r2SCAN+D3(BJ)-ATM predicts that GaAlO2 (No. 44) has a highest Γ-point phonon frequency of the simulation cell of 751.3 1/cm.

DFT-PBEsol predicts that silver metaborate (No. 12) has an orientationally averaged electronic relative permittivity εr,∞ of 3.817 and a static refractive index n(0) averaged over directions of 1.954.

DFT-PBEsol predicts that Ag2SrS2 (No. 164) has a Debye temperature from elastic wave velocities of 258.9 K.

r2SCAN+SOC predicts that In3P2As (C222) has an E_f of -0.4 eV/atom.

SG4 predicts that Ru3Ni3Ge2Si (P-62m) has a theoretical VBM–CBM gap of 0.0 eV.

DFT-PBEsol predicts that Cd2MgS2Se (No. 1) (remark: doubtful: it relaxed to a cell whose proportions differ from the given one's by over 8%; without LO-TO splitting) has a highest-frequency Γ mode without LO–TO splitting of 289 1/cm.

DFT-r2SCAN predicts that Mg2ScTaO6 (R3) (+1.5% biaxial strain in the (0001) plane) has a length of lattice vector a of 5.279 angstrom, a lattice parameter c of 13.90 angstrom, a crystallographic density Dx of 5.501 g cm⁻³, a mean distance to the closest neighbouring atom of 2.010 angstrom, a shortest Ta–neighbor distance in the first coordination shell of 1.943 angstrom and a longest center-to-vertex distance in the Ta coordination polyhedron of 2.070 angstrom.

DFT (LDA) predicts that Ga2PSb (No. 156) has a D(E) averaged from about 0.2 eV below to about 0.2 eV above EF of 0.057 states/eV per atom.

DFT (LDA) gives fcc Ca (Fm-3m) a D(E) averaged from about 0.2 eV below to about 0.2 eV above EF of 1.239 states/eV per atom, an avg. Fermi velocity vF of 3.170 10⁵ m/s, a G_Hill of 7.49 GPa, a Young's modulus E in the Hill approximation of 19.89 GPa, an elastic stiffness c11 of 23.84 GPa and an elastic stiffness c12 of 16.85 GPa. As measured, it has a shear modulus of 7.9 GPa, a Young's modulus of 20 GPa (fcc), a C11 of 22.8 GPa (single crystal) and a C12 of 18.22 GPa (inelastic neutron scattering).

DFT-r2SCAN gives BeCd4Se2Te3 (Cm) an effective mass of electrons of 0.12 m0.

DFT-r2SCAN predicts that Hg2Mg3O5 (No. 71) has a crystallographic density Dx of 7.837 g cm⁻³, a length of lattice vector a of 3.136 angstrom and a mean bond length between the Hg site and its 6 nearest neighbours of 2.573 angstrom.

WC predicts that SnNi2Zr2 (No. 65) has a D(E) averaged from about 0.2 eV below to about 0.2 eV above EF of 0.632 states/eV per atom.